DFT results

VFe2Si (space group Fm-3m, #225), external pressure of 7.5 GPa by r2SCAN meta-GGA -> magnetic moment 0.2 μB/atom
TiHf4 (space group R-3m) by PBEsol+SOC (remark: doubtful) -> magnetic moment 0.0 μB/atom
Gd3Na2InS6 (space group C2/m) by B3PW91 -> magnetic moment 1.8 μB/atom
Sr2CoO3 (space group Immm, #71), at the lattice parameters of Ca2CoO3 by r2SCAN meta-GGA -> magnetic moment 0.2 μB/atom
Co2MnNiB2 (space group Fmm2, #42) by MN15-L (remark: doubtful) -> magnetic moment 0.2 μB/atom
CrIr3 (space group Pm-3m) by r2SCAN meta-GGA -> magnetic moment 0.3 μB/atom
KCoO2 (space group P4/nmm), -2% biaxial strain in the (001) plane by DFT (PBEsol) (remark: not the ground state) -> magnetic moment 1.0 μB/atom
FeGa2Te4 (space group P-42m), -3.6% uniaxial strain along [001] by TM (remark: not the ground state) -> magnetic moment 0.6 μB/atom
LiPr2O3H (space group Immm, #71) by DFT (PBEsol) -> magnetic moment 0.6 μB/atom
Mg2LiNi (space group P4/mmm, #123), at the lattice parameters of Mg2PdNi by DFT (PBEsol) -> magnetic moment 0.0 μB/atom
CoNiCu2 (space group I-4m2) by HSE06 hybrid DFT (remark: doubtful: the cells may be in different spin or electronic states, so their differences needn't come from the stated change) -> magnetic moment 0.7 μB/atom
copper metasilicate (CuSiO3) (space group Pmma, #51), under biaxial strain of +1% in the (001) plane, other dimensions fixed by PBEsol+SOC (remark: not the ground state) -> magnetic moment 0.2 μB/atom
MnPt (space group P4/mmm) by r2SCAN+SOC -> magnetic moment 0.0 μB/atom
Ag2TiCrS4 (space group P2/m, #10), at the lattice parameters of Na2TiCrS4 by DFT (PBEsol) -> magnetic moment 0.3 μB/atom
Co2IrAl3 (space group P4/mmm) by DFT (PBEsol) -> magnetic moment 0.0 μB/atom
Ba2SrMn2O8 (space group R-3m) by r2SCAN+rVV10 -> magnetic moment 0.3 μB/atom
Co2AlGe (space group P4/mmm) by LAK -> magnetic moment 0.4 μB/atom
NbVIr2O8 (space group Immm, #71) by DFT (PBEsol) -> magnetic moment 0.1 μB/atom
Fe3Pd2 (space group I4/mmm) by DFT (PBEsol) -> magnetic moment 1.7 μB/atom
MgMnSi (space group P4/nmm, #129) by HSEsol (remark: not the ground state) -> magnetic moment 1.1 μB/atom
Fe2BC (space group Amm2, #38) by WC -> magnetic moment 0.6 μB/atom
FeB (space group Cmcm) by mBEEF -> magnetic moment 0.9 μB/atom [experimental value: FeB (Pnma): saturation moment per atom = 0.56 μB (extrapolated to 0 K)]
NiCo3 (space group Pmmm) by r2SCAN+rVV10 -> magnetic moment 1.6 μB/atom
CaFe2HfO6 (space group R3, #146) by PBEsol+SOC (remark: not the ground state) -> magnetic moment 0.9 μB/atom
Pt3Rh (space group P-6m2), on the lattice of Pt3Au by r2SCAN meta-GGA -> magnetic moment 0.6 μB/atom
SRO (SrRuO3) (space group I4/mcm, #140), ε_biax = -0.5% in the (110) plane by r2SCAN meta-GGA -> magnetic moment 0.4 μB/atom [experimental value: unstrained SrRuO3 (orthorhombic perovskite, Pnma): saturation moment per atom = 0.32 μB (single crystal, magnetization)]
CsNdS2 (space group P6_3/mmc, #194), ε_biax = -1.5% in the (0001) plane by PBEsol+SOC -> magnetic moment 0.7 μB/atom
Pt7Ni (space group Fm-3m), +2% biaxial strain in the (001) plane, other dimensions held by optB88-vdW (remark: doubtful) -> magnetic moment 0.2 μB/atom
La2CoNi5Cu4 (space group Cmmm) by r2SCAN meta-GGA -> magnetic moment 0.2 μB/atom
L12 MnPt3 (space group Pm-3m), -1.6% biaxial strain in the (110) plane by r2SCAN meta-GGA -> magnetic moment 1.2 μB/atom [experimental value: MnPt3 (Pm-3m): net moment = 1.01 μB/atom (give or take 0.08, on a bulk sample)]
ZrCoNiSi2 (space group I-4m2, #119), uniaxially strained by +2% along [001], zero transverse strain by LAK -> magnetic moment 0.3 μB/atom
VMo2S5Se (space group P3m1, #156), at the lattice parameters of WMo2S5Se by r2SCAN+D3(BJ) -> magnetic moment 0.1 μB/atom